{"formula": "PbLaAgS2Se", "sg": "Cmcm, #63", "xc": "AM05", "remark": "doubtful: it includes the strain energy of another functional's geometry", "ΔEf [eV/atom]": -1.04}
{"formula": "W2MoSe4Te2", "sg": "P3m1, #156", "case": "+1.5% biaxial strain in the (0001) plane, other dimensions held", "xc": "HSE06+D3", "calculated direct band gap [eV]": 1.174, "energy relative to the unstrained structure [meV/atom]": 6.409, "avg. in-plane stress (+ = tension) [GPa]": 3.078}
{"formula": "LaZnAl2Si", "sg": "I4mm, #107", "xc": "vdW-DF-C09", "volume per atom [Å3/atom]": 19.2}
{"formula": "VIn3O6", "sg": "R3, #146", "case": "spins alternating (10-10) planes", "xc": "DFT (PBEsol)", "maximum spin magnetic moment on a single atom [μ_B]": 1.658, "energy relative to the ferromagnetically initialized configuration [meV per V atom]": 39.27}
{"formula": "LuNi2Si3", "sg": "I4/mmm", "case": "on the lattice of ScNi2Si3", "xc": "MS2", "N(E) within ~0.4 eV of EF [states/eV per atom]": 0.443}
{"formula": "Sr2CuSb2O8", "sg": "C2/m, #12", "xc": "DFT (r2SCAN)", "calculated density [g cm⁻³]": 4.557, "mean nearest-neighbor separation [angstrom]": 1.967, "lattice parameter along the a axis [angstrom]": 12.34, "lattice parameter b [angstrom]": 5.441, "lattice constant c [angstrom]": 7.267, "angle between the a and c axes of the conventional cell [deg]": 114.3}
{"formula": "Y3Ir", "sg": "Cmcm, #63", "case": "at 8 GPa", "xc": "DFT (r2SCAN)", "maximum first-shell Y–neighbour separation r_max [angstrom]": 2.842, "relative volume change [%]": -10.62}
{"formula": "ZnAs2Te", "sg": "R3m", "case": "+0.5% biaxial strain in the (0001) plane", "xc": "LC-ωPBE", "calculated direct band gap [eV]": 4.756}
{"formula": "HfZr2Pt4Bi4", "sg": "I-42m", "xc": "DFT (PBEsol)", "ΔEf [eV/atom]": -0.66}
{"formula": "K3InH2F4", "sg": "C2/m, #12", "xc": "hybrid DFT (HSE06)", "In-site bond length averaged over the 6 nearest neighbours [angstrom]": 2.068}
{"formula": "MnRhPd6", "sg": "Fmmm, #69", "xc": "MACE-MPA-0 (machine-learned potential)", "Voigt–Reuss–Hill shear modulus [GPa]": 56.46, "aggregate Young's modulus Y (VRH) [GPa]": 150.5, "νH": 0.333, "vL (polycrystal) [km/s]": 4.556, "polycrystalline shear wave velocity [km/s]": 2.281, "θD from the mean sound velocity [K]": 307.3}
{"formula": "YNi3B2", "sg": "P6/mmm, #191", "xc": "DFT-LDA", "N(E) within ~0.2 eV of EF [states/eV per atom]": 0.633}
{"formula": "ordered LaPtSi0.5Ge1.5", "sg": "Amm2, #38", "case": "-1.5% uniaxial strain along [001]", "xc": "DFT (r2SCAN)", "lattice parameter along the a axis [angstrom]": 4.409, "lattice parameter b [angstrom]": 4.450, "lattice constant c [angstrom]": 16.91, "calculated density [g cm⁻³]": 9.152, "mean nearest-neighbor separation [angstrom]": 2.653, "minimum first-shell distance around Pt [angstrom]": 2.366}
{"formula": "Hf2Co7", "sg": "C2/m, #12", "xc": "r²SCAN+rVV10", "remark": "doubtful: it includes the strain energy of another functional's geometry", "ΔEf [eV/atom]": -0.20}
{"formula": "Ba2ZnO3", "sg": "Immm", "case": "+1% uniaxial strain along [100]", "xc": "GW (G0W0@HSE06)", "calculated direct band gap [eV]": 2.291}
{"formula": "Mg2Zn2SeTe3", "sg": "P3m1", "xc": "mTASK", "calculated direct band gap [eV]": 2.974}
{"formula": "Pt2NiAgCu8", "sg": "P2/m, #10", "xc": "DFT (PBEsol)", "ΔEf [eV/atom]": -0.03}
{"formula": "Mo3As", "sg": "Pm-3n, #223", "xc": "DFT (PBEsol)", "volume per atom [Å3/atom]": 14.8}
{"formula": "NbVO5", "sg": "P4/nmm", "xc": "DFT (PBEsol)", "remark": "doubtful", "directionally averaged hole effective mass (harmonic mean) [mₑ]": 2.032}
{"formula": "NpAlGa", "sg": "P63/mmc", "xc": "hybrid DFT (HSE06)", "N(E) within ~0.4 eV of EF [states/eV per atom]": 0.494, "electron spin polarization in an energy window around EF [%]": 18.05, "maximum spin magnetic moment on a single atom [μ_B]": 3.765}
{"formula": "chrysene (C18H12)", "xc": "MGGAC", "calculated bandgap [eV]": 2.72, "experimental value": "optical gap 3.3 eV (20 K, transmission EELS)"}
{"formula": "C3H3BrN2O3", "sg": "P21/m, #11", "xc": "rVV10", "remark": "doubtful", "directionally averaged hole effective mass (harmonic mean) [mₑ]": 2.892}
{"formula": "Ca2AgBiTe4", "sg": "P2/m, #10", "xc": "DFT (PBEsol)", "ΔEf [eV/atom]": -0.78}
{"formula": "In4GaAlN6", "sg": "P3, #143", "case": "+4.5% shear strain between [11-20] and [1-100]", "xc": "PBEsol+D3(BJ)", "calculated bandgap [eV]": 0.39}